Crystal	Space group	System	Method	Remark	Highest Γ-point phonon frequency [cm^-1]	lab value
GeSi3	R3m	+2% biaxial strain in the (0001) plane	PBEsol	without LO-TO splitting	474	Si0.75Ge0.25 (diamond-type random alloy, Fd-3m): highest zone-centre phonon 502 cm⁻¹ (film, 300 K, Raman scattering)
MgZnGe2O6	R3, rhombohedral	-	SevenNet-l3i5 (machine-learned potential)	without LO-TO splitting	659	-
rubidium auride	Pm-3m, cubic	with the lattice vectors of CsAu	PBE+SOC	without LO-TO splitting	43	-
Cd2HgS3	I-4m2, tetragonal	biaxially strained by +2% in the (001) plane, cell otherwise fixed	Stillinger-Weber (force field)	without LO-TO splitting	366	-